{"formula": "ZrSi3C4", "sg": "P3m1, #156", "xc": "MACE-MPA-0 (machine-learned potential)", "volume per atom [Å^3/atom]": 12.0}
{"formula": "wurtzite BeSe", "case": "+3% biaxial strain in the (0001) plane", "xc": "DFT-PBEsol", "volume per atom [Å^3/atom]": 17.8}
{"formula": "GaAl2N3", "sg": "Pmmn", "xc": "MACE-MPA-0 (machine-learned potential)", "volume per atom [Å^3/atom]": 8.8}
{"formula": "PtS2", "sg": "P-3m1, #164", "xc": "DFT (LDA)", "volume per atom [Å^3/atom]": 16.5, "experimental value": "volume 18.26 Å³/atom (diffraction)"}
{"formula": "La2FeAlO6", "sg": "R-3", "case": "-0.5% biaxial strain in the (0001) plane", "xc": "DFT-PBEsol", "volume per atom [Å^3/atom]": 10.7}
{"formula": "AlB2As3", "sg": "P3m1", "case": "+1.6% biaxial strain in the (0001) plane", "xc": "rVV10", "volume per atom [Å^3/atom]": 18.3}
{"formula": "Y5AlN6", "sg": "P-6m2, #187", "xc": "DFT (LDA)", "volume per atom [Å^3/atom]": 15.6}
{"formula": "Ge5C3", "sg": "Pmm2, #25", "xc": "DFT-PBEsol", "volume per atom [Å^3/atom]": 14.1}
{"formula": "IrCoNi2Si4", "sg": "Pm, #6", "case": "+1.2% biaxial strain in the (001) plane", "xc": "DFT-PBEsol", "volume per atom [Å^3/atom]": 12.5}
{"formula": "ordered PdGe0.5Si0.5", "sg": "P21/m, #11", "case": "+0.75% uniaxial strain along [010]", "xc": "PET-OMat-S (machine-learned potential)", "volume per atom [Å^3/atom]": 15.9}
{"formula": "RbLaS2", "sg": "R-3m", "case": "-1.6% uniaxial strain along [0001]", "xc": "MACE-MPA-0+D3(BJ) (machine-learned potential)", "volume per atom [Å^3/atom]": 29.8, "experimental value": "unstrained RbLaS2 (R-3m): volume 30.54 Å³/atom (293 K, diffraction)"}
{"formula": "Sc2InGaSe6", "sg": "R3, #146", "case": "-1% biaxial strain in the (0001) plane", "xc": "SevenNet-0 (machine-learned potential)", "volume per atom [Å^3/atom]": 24.3}
{"formula": "Au", "sg": "Fm-3m, #225", "xc": "EAM (force field)", "volume per atom [Å^3/atom]": 17.0, "experimental value": "volume 16.88 Å³/atom (293 K, diffraction)"}
{"formula": "FeNiB2", "sg": "Pmc21, #26", "case": "+1.6% uniaxial strain along [010]", "xc": "PET-OMat-S (machine-learned potential)", "volume per atom [Å^3/atom]": 8.0}
{"formula": "Li2SrHfGe2", "sg": "P-62m, #189", "xc": "PET-MAD-S 1.6+D3(BJ) (machine-learned potential)", "volume per atom [Å^3/atom]": 19.8}
{"formula": "In2GaAl2Sb5", "sg": "Imm2, #44", "xc": "DFT (LDA)", "volume per atom [Å^3/atom]": 30.3}
{"formula": "NiRu", "sg": "Pmm2, #25", "xc": "DFT-PBEsol", "volume per atom [Å^3/atom]": 11.9}
{"formula": "ordered Zr0.5Ti0.5Ge", "sg": "Pmma, #51", "case": "-2% biaxial strain in the (001) plane", "xc": "MACE-MPA-0 (machine-learned potential)", "remark": "doubtful", "volume per atom [Å^3/atom]": 17.4}
{"formula": "LaNiO3", "sg": "R-3c, #167", "xc": "revPBE", "volume per atom [Å^3/atom]": 11.7, "experimental value": "volume 11.25 Å³/atom (diffraction)"}
{"formula": "ordered Mg0.5Cd0.5Te", "sg": "P3m1, #156", "xc": "vdW-DF", "volume per atom [Å^3/atom]": 36.5}
{"formula": "Ni3Ga2Sn2", "sg": "Cm", "case": "+2% uniaxial strain along [100]", "xc": "DFT (LDA)", "volume per atom [Å^3/atom]": 15.4}
{"formula": "CuO", "sg": "P42/mmc, #131", "case": "+1% biaxial strain in the (001) plane", "xc": "PET-OMat-S (machine-learned potential)", "volume per atom [Å^3/atom]": 11.2, "experimental value": "unstrained CuO (C2/c): volume 10.11 Å³/atom (diffraction)"}
{"formula": "Li2PtF6", "sg": "P42/mnm", "case": "+1% biaxial strain in the (001) plane", "xc": "PET-OMAD-S (machine-learned potential)", "volume per atom [Å^3/atom]": 11.1, "experimental value": "unstrained Li2PtF6 (P42/mnm): volume 10.93 Å³/atom (150 K, diffraction)"}
{"formula": "ordered AlP0.25As0.75", "sg": "P-43m, #215", "case": "+2% uniaxial strain along [001]", "xc": "PET-OMat-S (machine-learned potential)", "volume per atom [Å^3/atom]": 23.0}